Task: estimate the r2SCAN+rVV10 result for La2Al2Ge (Cmcm).
Answer: shear modulus G 47 GPa and E 114 GPa

Q: What does DFT (r2SCAN) give for Cu2InGaO4 (P-3m1)?
A: The enthalpy of formation is -1.36 eV per atom.

Q: What does r2SCAN, against HSE06's band edges give for interstitial Co in Cu2GaAlS4 (I-4)?
A: The position of the defect's donor level below E_CBM is 1.20 eV, the acceptor ionization energy ΔEA from the valence band edge is 2.34 eV and the energy separation between the deepest defect level and the nearest band edge is 1.20 eV.

Q: What does r2SCAN+rVV10 give for orthorhombic Sb2TeS5 (Pmmn, #59)?
A: The mass density is 4.16 g cm⁻³, the energy relative to the most stable decomposition products is 77 meV atom⁻¹ and the cohesive energy (E_coh) is 3.06 eV per atom.

Q: What does DFT (r2SCAN) give for tetragonal AgCu4Hg8Ga3S16 (I-4, #82)?
A: The volume per atom is 22.2 Å³/atom.

Q: What does DFT (r2SCAN) give for tetragonal WAl3 (I4/mmm, #139)?
A: The mass density is 7.37 g cm⁻³, the energy relative to the most stable decomposition products is 77 meV atom⁻¹, the cohesive energy (E_coh) is 4.81 eV per atom and the electronic DOS g(EF) is 0.60 per eV per atom.

Task: estimate the DFT (r2SCAN) result for triclinic Bi25GaO39 (P1, #1).
Answer: enthalpy of formation -1.31 eV per atom

Q: What does DFT (r2SCAN) give for the (111) surface of orthorhombic zirconium monogermanide (ZrGe) (Cmcm, #63)?
A: The vacuum work function is 4.12 eV.

Q: What does hybrid DFT (HSE06) give for monoclinic zinc metavanadate (ZnV2O6) (C2/m, #12)?
A: The enthalpy of formation is -2.21 eV per atom.

Q: What does r2SCAN, against HSE06's band edges give for a W atom occupying a Ta lattice site (WTa) in M'-yttrium tantalate (P2/c, #13)?
A: The position of the defect's donor level below E_CBM is 1.83 eV, the acceptor ionization energy ΔEA from the valence band edge is 4.72 eV and the energy separation between the deepest defect level and the nearest band edge is 1.83 eV.

Task: estimate the DFT (r2SCAN) result for V2SnC MAX phase (P63/mmc, #194).
Answer: volume per atom 13.5 Å³/atom

Q: What does HSE06+D3 give for orthorhombic Ge2SeS (Pmc21, #26)?
A: The computed E_gap is 1.60 eV.
When Ge2SeS (alloy, Pnma) is measured, the band gap is 1.38 eV (polarised absorption and photoreflectance).

Task: estimate the r2SCAN+rVV10 result for orthorhombic In(SH)S (Pmn21, #31).
Answer: net magnetic moment μ 0.00 μB/atom

Q: What does DFT (r2SCAN) give for a (210)-oriented FeB-type YPt surface (remark: on (210), next to Pt and Y)?
A: The dissociative chemisorption energy of H2 with fragments on neighbouring sites at the r²SCAN level is -0.92 eV.

Q: What does DFT-PBEsol give for murdochite-type Ni6MnO8?
A: The bulk modulus B0 is 188 GPa.

Task: estimate the BEEF-vdW, on RPBE's structures result for a (111)-oriented cubic Cu3AsTe4 surface (P-43m, #215).
Answer: H adsorption energy (BEEF-vdW) 0.19 eV, BEEF-vdW adsorption energy of CO -0.59 eV and ΔE_H* − ΔE_CO* (BEEF-vdW) 0.78 eV

Q: What does r2SCAN+rVV10 give for orthorhombic VWAsP (Pmn21, #31)?
A: The shear modulus G is 109 GPa and the E is 268 GPa.

Q: What does DFT (r2SCAN) give for the (01-12) surface of Sc2In4O9 (P-3c1)?
A: The semi-local DFT electron affinity (EA) is 3.18 eV and the ionization energy (IE) calculated with a semilocal XC functional is 6.24 eV.

Q: What does DFT (r2SCAN) give for orthorhombic SrInAs (Pnma, #62)?
A: The mass density is 5.22 g cm⁻³, the energy relative to the most stable decomposition products is 13 meV atom⁻¹, the cohesive energy (E_coh) is 3.30 eV per atom and the electronic DOS g(EF) is 0.12 per eV per atom.

Q: What does hybrid DFT (HSE06) give for tetragonal Tl2ZnSiTe4 (I-42m, #121)?
A: The computed E_gap is 0.88 eV.

Task: estimate the DFT (r2SCAN) result for Na2Zn2C12O12·2H2O (P21/c).
Answer: bulk modulus B0 48 GPa

Q: What does DFT (r2SCAN) give for cubic Ca24Hf3IrO32 (Pm-3m, #221)?
A: The enthalpy of formation is -3.20 eV per atom.

Q: What does hybrid DFT (HSE06) give for chalcopyrite BeSnAs2 (I-42d, #122)?
A: The computed minimum direct energy gap is 1.55 eV and the computed energy gap including spin-orbit interaction is 1.21 eV.

Q: What does an optimally tuned hybrid with spin-orbit coupling give for orthorhombic copper barium tin selenide (BaCu2SnSe4) (Ama2, #40)?
A: The computed E_gap is 1.85 eV.
In the lab, it shows a band gap of 1.72 eV (orthorhombic).